DFT results

crystal & space group & system & measured & method & remark & maximum zone-center phonon frequency (no LO-TO splitting) [cm⁻¹] \\
\hline
trigonal AlBP$_2$ & P3m1, trigonal & lattice parameters set to GaBP$_2$ values & - & PET-OMat-S (machine-learned potential) & without LO-TO splitting & 725 \\
pyrochlore scandium pyrosilicate & - & pressurized to 4 GPa & - & PET-OMAD-S+D3(BJ) (machine-learned potential) & without LO-TO splitting & 885 \\
indium monoantimonide-I & - & pressurized to 2 GPa & InSb (F-43m) at ambient pressure: highest zone-centre phonon = 184.8 cm⁻¹ & DFT (PBEsol) & without LO-TO splitting & 183 \\
MgScSn2 & P4/mmm & - & - & DFT (PBEsol) & without LO-TO splitting & 223 \\
tetragonal BeGaAlSe$_4$ & I-4, tetragonal & (001) biaxial strain, ε = -0.8% & - & DFT (r2SCAN) & without LO-TO splitting & 478 \\
triclinic MgZn$_3$Ge$_4$As$_8$ & P1, triclinic & - & - & hybrid DFT (HSE06) & without LO-TO splitting & 314 \\
rhombohedral Cd$_8$S$_6$SeTe & R3m, rhombohedral & - & - & PET-OMAD-S (machine-learned potential) & without LO-TO splitting & 292 \\
Co2IrZn & P4/mmm & - & - & hybrid DFT (HSE06) & without LO-TO splitting & 247 \\
tetragonal Mg$_2$SiO$_4$ (dimagnesium silicate) & I-42d, tetragonal & pressurized to 1.5 GPa & Mg2SiO4 (spinel, Fd-3m) at ambient pressure: highest zone-centre phonon = 837 cm⁻¹ (powder, micro-Raman) & DFT (PBEsol) & without LO-TO splitting & 939 \\
tetragonal Y$_2$AuCu$_3$ & P4mm, tetragonal & - & - & DFT (PBEsol) & without LO-TO splitting & 203 \\
tetragonal Cu$_2$IrAg & P4/mmm, tetragonal & - & - & PET-OMAD-S (machine-learned potential) & without LO-TO splitting & 243 \\
MgIn2S4 & P-42m & - & - & PBEsol+D3(BJ) & without LO-TO splitting & 372 \\
Ni3AgN & No. 221 & ε_biax = -3% in the (001) plane & - & DFT (PBEsol) & without LO-TO splitting & 646 \\
rhombohedral B$_2$PSb & R3m, rhombohedral & +1.5% strain applied along the [0001] axis & - & DFT (PBEsol) & without LO-TO splitting & 759 \\
tetragonal WO$_3$ (tungstic oxide) & P-42$_1$m, tetragonal & (001) biaxial strain, ε = -1.5% & - & B3LYP & without LO-TO splitting & 1081 \\
tetragonal Sc$_2$AlN$_3$ & I4/mmm, tetragonal & - & - & GAM & without LO-TO splitting & 686 \\
hexagonal CoCrN$_2$ & P6$_3$mc, hexagonal & lattice parameters set to CoMoN$_2$ values & - & DFT (r2SCAN) & without LO-TO splitting & 711 \\
monoclinic Rb$_2$Li$_2$ThO$_4$ & C2/m, monoclinic & - & - & DFT (r2SCAN) & without LO-TO splitting & 569 \\
rhombohedral GaInS$_2$ & R3m, rhombohedral & - & - & DFT (r2SCAN) & without LO-TO splitting & 272 \\
monoclinic NaTlFe$_2$Te$_4$ & C2, monoclinic & - & - & DFT (PBEsol) & without LO-TO splitting & 266 \\
ZrTiBSe & R3m & - & - & PET-OMat-S (machine-learned potential) & without LO-TO splitting & 537 \\
trigonal HfMoS$_3$Te & P3m1, trigonal & - & - & rVV10 & without LO-TO splitting & 330 \\
W2GaSi3 & P4mm & - & - & PET-OMat-S (machine-learned potential) & without LO-TO splitting & 391 \\
cubic CdPtNiPb & F-43m, cubic & - & - & hybrid DFT (HSE06) & without LO-TO splitting & 134 \\